Sulfur substituting for nitrogen (S_N) (next to 4 Sc and 2 Y) in YScN2 in P4/mmm, no. 123 (1-in-16 replacement) was studied in DFT (PBEsol), where its lattice parameter a equals 3.336 angstrom, its lattice parameter c equals 4.738 angstrom, its mean distance between the dopant and its 6 nearest neighbours equals 2.515 angstrom and its relative variation of the volume per atom equals 2.669 %.

Within SevenNet-0 (machine-learned potential), ZrMoN2 in P-6m2, no. 187 is found to have an elastic stiffness constant C11 of 239.0 GPa, an elastic stiffness constant C12 of 278.8 GPa, an elastic stiffness constant C13 of 169.9 GPa, an elastic stiffness constant C33 of 551.0 GPa and an elastic stiffness constant C44 of 30.56 GPa.

A (110)-oriented surface of MoB4 in Immm, no. 71 (film thickness 7.6 Å) was studied in DFT-LDA (remark: doubtful: it includes the strain energy of another functional's geometry), where its surface energy γ equals 2.38 J m⁻².

HfZr2TiN4 in P4/mmm was studied in DFT (PBE), where its lattice parameter a equals 4.514 angstrom, its lattice parameter c equals 4.514 angstrom, its theoretical density equals 8.390 g/cm³, its mean nearest-neighbour distance equals 2.257 angstrom and its average distance d_avg from Hf to the 6 nearest atoms equals 2.257 angstrom.

YGaAl2O6 in R32, no. 155 was studied in DFT (PBEsol), where its theoretical density equals 5.287 g/cm³, its mean nearest-neighbour distance equals 1.897 angstrom, its lattice parameter a equals 5.112 angstrom, its lattice parameter c equals 12.85 angstrom, its average distance d_avg from Y to the 3 nearest atoms equals 2.132 angstrom and its average distance d_avg from Ga to the 3 nearest atoms equals 1.903 angstrom.

Within DFT (PBEsol), the neutral carbon vacancy (V_C) in Si3C in Imm2, no. 44 (supercell size: 40 atoms) is found to have a N(E) within ~0.4 eV of EF of 0.148 states/eV per atom.

ordered Hg0.5Zn0.5Se0.5Te0.5 in R3m, no. 160 was studied in DFT (PBEsol), where its lattice parameter a equals 4.286 angstrom and its lattice parameter c equals 21.39 angstrom.

Al6As2PSb3 in P31m was studied in PW91 (remark: doubtful: the gap is so narrow that the bands may be inverted), where its conduction-band effective mass equals 0.11 m_e.

Pb7SbS8 in Cm, no. 8 (two widely spaced dopants) was studied in DFT (PBEsol), where its shortest Sb–Sb distance equals 5.908 angstrom.

As measured, InTe (Fm-3m) has a volume of 29.22 Å³/atom (diffraction). Within DFT (PBEsol), InTe in I4/mcm is found to have a volume per atom of 30.4 Å^3/atom.

K10Au2As3P in P3m1 was studied in revPBE, where its ΔE_mix vs. P63/mmc K5AuAs2 and P63/mmc K5AuP2 equals -0.090 meV atom⁻¹ and its direction-averaged hole mass mh (harmonic mean) equals 2.348 m_e.

PrZn3Si2 in P6/mmm, no. 191 was studied in r²SCAN+D4, where its calculated bandgap equals 0.00 eV.